Volume: calculated and measured

### Hg2(CN2)Cl2 (P21/c)
| source | value | notes |
|---|---|---|
| r2SCAN | 20.38 Å³/atom | calculated |
| experiment | 19.75 Å³/atom | diffraction |

### triclinic Mg2B2O5
| source | value | notes |
|---|---|---|
| PBE | 9.791 Å³/atom | calculated |
| PBEsol | 9.53 Å³/atom | calculated |
| r2SCAN | 9.48 Å³/atom | calculated |
| HSE06 | 9.52 Å³/atom | calculated |
| PBE0 | 9.52 Å³/atom | calculated |
| experiment | 9.52 Å³/atom | 296 K, diffraction |
| experiment | 9.57 Å³/atom | diffraction |

### C6H18Cl4P2Re (P21/c)
| source | value | notes |
|---|---|---|
| r²SCAN+rVV10 | 11.39 Å³/atom | calculated |
| experiment | 11.84 Å³/atom | 213 K, diffraction |

### beta-VO(SO4) (Pnma)
| source | value | notes |
|---|---|---|
| r²SCAN+rVV10 | 11.45 Å³/atom | calculated |
| r²SCAN+U | 11.77 Å³/atom | calculated |
| PBE+U | 12.37 Å³/atom | calculated |
| experiment | 11.72 Å³/atom | diffraction |
| experiment | 11.70 Å³/atom | 292 K, diffraction |

### CsCl-type LiPd (Pm-3m)
| source | value | notes |
|---|---|---|
| HSE06 | 13.16 Å³/atom | calculated |
| r2SCAN | 12.96 Å³/atom | calculated |
| PBEsol | 12.7 Å³/atom | calculated |
| LDA | 12.11 Å³/atom | calculated |
| PBE | 13.4 Å³/atom | calculated |
| experiment | 13.19 Å³/atom | diffraction |
| experiment | 13.31 Å³/atom | diffraction |

### Ni5(TeO3)4Br2 (C2/c)
| source | value | notes |
|---|---|---|
| r²SCAN+U+rVV10 | 15.23 Å³/atom | calculated |
| experiment | 15.45 Å³/atom | diffraction |

### Nb5GaSn2 (I4/mcm)
| source | value | notes |
|---|---|---|
| r²SCAN+rVV10 | 18.2 Å³/atom | calculated |
| r2SCAN | 18.35 Å³/atom | calculated |
| PBE | 18.56 Å³/atom | calculated |
| experiment | 18.13 Å³/atom | diffraction |

### FeP3O9 (Cc)
| source | value | notes |
|---|---|---|
| r²SCAN+U | 12.26 Å³/atom | calculated |
| experiment | 12.08 Å³/atom | diffraction |

### K3NO4 (Pnma)
| source | value | notes |
|---|---|---|
| HSE06 | 15.61 Å³/atom | calculated |
| r2SCAN | 15.29 Å³/atom | calculated |
| experiment | 15.38 Å³/atom | diffraction |

### Ca3PN (Pm-3m)
| source | value | notes |
|---|---|---|
| HSE06 | 20.79 Å³/atom | calculated |
| r2SCAN | 20.75 Å³/atom | calculated |
| PBEsol | 20.37 Å³/atom | calculated |
| PBE | 21.08 Å³/atom | calculated |
| PBE+D3 | 20.45 Å³/atom | calculated |
| experiment | 21.16 Å³/atom | diffraction |

### lammerite-beta (Cu3(AsO4)2) (P21/c)
| source | value | notes |
|---|---|---|
| r2SCAN | 11.9 Å³/atom | calculated |
| r²SCAN+U | 11.92 Å³/atom | calculated |
| experiment | 11.89 Å³/atom | diffraction |

### MgCr2O4 (I41/amd)
| source | value | notes |
|---|---|---|
| PBEsol | 10.17 Å³/atom | calculated |
| r2SCAN | 10.33 Å³/atom | calculated |
| PBE | 10.54 Å³/atom | calculated |
| PBE+U | 10.85 Å³/atom | calculated |
| experiment | 10.31 Å³/atom | diffraction |

### tetragonal Cr2B
| source | value | notes |
|---|---|---|
| MACE-MPA-0 (machine-learned potential) | 9.406 Å³/atom | calculated |
| LDA | 8.917 Å³/atom | calculated |
| PBE | 9.39 Å³/atom | calculated |
| r2SCAN | 9.23 Å³/atom | calculated |
| HSE06 | 9.05 Å³/atom | calculated |
| experiment | 9.67 Å³/atom | diffraction |

### cubic CdTe
| source | value | notes |
|---|---|---|
| PBEsol | 34.22 Å³/atom | calculated |
| PBE | 36.25 Å³/atom | calculated |
| revPBE+D3(BJ) | 34.15 Å³/atom | calculated |
| HSE06 | 35.5 Å³/atom | calculated |
| MACE-MPA-0+D3(BJ) (machine-learned potential) | 35.09 Å³/atom | calculated |
| experiment | 34.01 Å³/atom | diffraction |

### C6H6BrCuNO4 (P21/c)
| source | value | notes |
|---|---|---|
| r²SCAN+rVV10 | 10.86 Å³/atom | calculated |
| experiment | 11.38 Å³/atom | 173 K, diffraction |

### CsCuZrSe3 (Cmcm)
| source | value | notes |
|---|---|---|
| HSE06 | 27.18 Å³/atom | calculated |
| r²SCAN+rVV10 | 26.36 Å³/atom | calculated |
| PBE | 27.52 Å³/atom | calculated |
| r2SCAN | 27.06 Å³/atom | calculated |
| experiment | 26.32 Å³/atom | 153 K, diffraction |